According to HSEsol, trigonal ordered InP0.5As0.5 (P3m1, no. 156) (+1% biaxial strain in the (0001) plane) has a computed direct band gap of 0.599 eV.
According to PBEsol, orthorhombic RuIr3Si8 (Cmmm, no. 65) has a ρ of 8.212 g/cm^3, a mean nearest-neighbour (NN) spacing of 2.445 Å, an a of 8.013 Å, a b lattice parameter of 11.37 Å, a length of lattice vector c of 4.005 Å and a mean distance d_avg of the 8 nearest atoms from the Ir site of 2.462 Å.
At the PBEsol level, a sheet of W3MoS8 shows an a of 6.291 Å, a mean nearest-neighbour (NN) spacing of 2.397 Å and a distance between the outermost atomic planes of 3.130 Å.
According to PET-OMat-S (machine-learned potential), Ru2PtNiSi4 (Pm) has a lowest zone-centre optic mode frequency (negative when imaginary) of 99.85 cm⁻¹.
At the WC level, tetragonal Ti2TaRu3 (P4/mmm, no. 123) shows a computed energy gap of 0.0 eV.
According to PBE, tetragonal KMnP (P4/nmm, no. 129) (+3% biaxial strain in the (001) plane, other dimensions held) (remark: not the ground state) has an electronic DOS in a window of about ±0.2 eV centered on the Fermi energy of 0.859 states/eV per atom, a near-EF spin polarization of -55.19 %, a largest atomic spin magnetic moment of 1.699 Bohr magnetons, an energy relative to the unstrained structure of 10.90 meV atom⁻¹ and an avg. in-plane stress (+ = tension) of 2.170 GPa. Experiment gives unstrained KMnP (P4/nmm) an ordered moment of 3.96 μB (powder, for Mn, 12 K, neutron diffraction).
At the PBEsol level, Sb (Im-3m) shows a ρ of 7.821 g/cm^3, a mean nearest-neighbour (NN) spacing of 3.226 Å, an a of 3.725 Å and a mean distance d_avg of the 12 nearest atoms from the Sb site of 3.393 Å. In experiments on Sb (rhombohedral, R-3m), the density is 6.6 g/cm³.
According to PBE, triclinic AgGeF6 (P-1, no. 2) has a heat of formation of -1.9 eV/atom.
According to PBE, L12 MnPt3 (Pm-3m) (remark: doubtful) has a Debye temperature from elastic constants of 304.8 K.
According to PBEsol, IrAg3N (Pm-3m) has an electronic DOS in a window of about ±0.2 eV centered on the Fermi energy of 0.775 states/eV per atom.
According to PBE, hexagonal WPb2 (P6422, no. 181) has an electronic DOS in a window of about ±0.2 eV centered on the Fermi energy of 0.677 states/eV per atom.
According to r2SCAN+D3(BJ), trigonal TiWS2Se2 (P3m1, no. 156) has an electronic DOS in a window of about ±0.4 eV centered on the Fermi energy of 0.160 states/eV per atom.
At the r2SCAN level, hexagonal TiReS2Se2 (P-6m2, no. 187) shows an electronic DOS in a window of about ±0.2 eV centered on the Fermi energy of 0.505 states/eV per atom.
At the PBE level, tetragonal ordered ZnS0.5Te0.5 (P-4m2, no. 115) (remark: without LO-TO splitting) shows a top zone-centre optical mode of 248 cm⁻¹.
At the PBE0@PBE level, orthorhombic ordered Sn0.5Ge0.5S (Pmn21, no. 31) shows a computed energy gap of 1.8 eV.
According to PET-OMat-S (machine-learned potential), sulvanite (Cu3VS4) has a heat of formation of -0.6 eV/atom.
According to HSEsol, tetragonal barium yttrium tantalate (P4/mmm, no. 123) has a computed energy gap of 4.0 eV. In experiments on Ba2YTaO6 (Fm-3m), the band gap is 4.6 eV (powder, diffuse reflectance).
According to GW (G₀W₀@PBE), rock-salt AgBr (Fm-3m) has a computed direct band gap of 3.609 eV. In experiments on AgBr (phase not stated), the smallest direct gap is 4.44 eV (4.2 K, exciton peak plus binding energy, optical absorption).
According to HSE06, BN (Fmm2) has a computed energy gap of 4.6 eV. Measurements on BN (hexagonal, P63/mmc) find a band gap of 6.4 eV (approximate).
According to HSE06, BiFe2AlO6 (R3) has a computed energy gap of 2.6 eV.
According to LDA (VWN), trigonal WSTe (P3m1, no. 156) (on the lattice of HfSTe) has an average electron speed at the Fermi level of 1.483 10⁵ m/s.
According to PW91, α-zirconium (at 8 GPa) has a basal-plane resistivity scaling figure of merit (ρ0λ) of 12.53 10⁻¹⁶ Ω m² and a product of resistivity and electron mean free path along the c direction of 7.819 10⁻¹⁶ Ω m².
According to PBEsol, ZrMnSn2 (Pmm2) (spins alternating (100) planes) has a total magnetic moment per atom of 0.0 μB/atom.
According to MACE-MPA-0 (machine-learned potential), rhombohedral ordered K0.5Li0.5NbO3 (R3, no. 146) (-1% biaxial strain in the (0001) plane) has an energy relative to the unstrained structure of 2.087 meV atom⁻¹ and an avg. in-plane stress (+ = tension) of -2.207 GPa.
At the AM05 level, an atomically thin sheet of ordered Zr0.5Ti0.5Se2 shows a work function Φ of 5.3 eV.
According to r2SCAN, rhombohedral ordered Hg0.5Zn0.5Se0.5Te0.5 (R3m, no. 160) has a mean atomic volume of 29 Å3/atom.
At the PBE level, tetragonal germanium monohydride (P42/mmc, no. 131) shows an electronic DOS in a window of about ±0.2 eV centered on the Fermi energy of 0.284 states/eV per atom and an average electron speed at the Fermi level of 11.31 10⁵ m/s.
At the MACE-MPA-0 (machine-learned potential) level, hexagonal ordered Ta0.5Nb0.5C (P-6m2, no. 187) (remark: without LO-TO splitting) shows a top zone-centre optical mode of 479 cm⁻¹.
According to Tersoff (force field), tetragonal carbon (P43212, no. 96) has a shear modulus (VRH average) of 233.7 GPa, a polycrystalline Young's modulus (Hill) of 538.8 GPa, an energy per atom referenced to the P63/mmc structure of 1413 meV atom⁻¹, a νH of 0.153, an empirical Vickers hardness estimate of 35.29 GPa and a longitudinal sound speed in the polycrystalline material of 12.89 km s⁻¹. Experimentally, C (diamond, Fd-3m) has a shear modulus of 535 GPa (Voigt-Reuss-Hill average), a Young's modulus of 1200 GPa (approximate value), a Poisson's ratio of 0.07 (298 K), a Knoop hardness of 7000 kgf/mm² (298 K) and a longitudinal speed of sound of 18350 m/s (293 K).
At the PBE level, brookite (titanium dioxide) (-3% uniaxial strain along [010]) shows a mean atomic volume of 11 Å3/atom. In experiments on unstrained TiO2 (Pbca), the volume is 10.72 Å³/atom (diffraction).
At the PBE level, tetragonal Sr2ZrNbO6 (I4/m, no. 87) (+2.4% biaxial strain in the (100) plane, other dimensions held) shows a mean nearest-neighbour (NN) spacing of 2.199 Å, a minimum first-shell distance around O of 2.050 Å and a longest O bond length in the first coordination shell of 2.159 Å.
At the rSCAN level, NaCl-type scandium phosphide shows an electronic DOS in a window of about ±0.2 eV centered on the Fermi energy of 0.107 states/eV per atom.